In the lab, Sb (R-3m) shows a volume of 29.99 Å³/atom (78 K, diffraction). We ran PBE+D3(BJ) on Sb (P6₃/mmc) and found that its volume is 28.4 Å³/atom.
We ran PBEsol on MnP-type FeP (-3% biaxial strain in the (010) plane) and found that its total magnetic moment per atom is 0.00 μB per atom.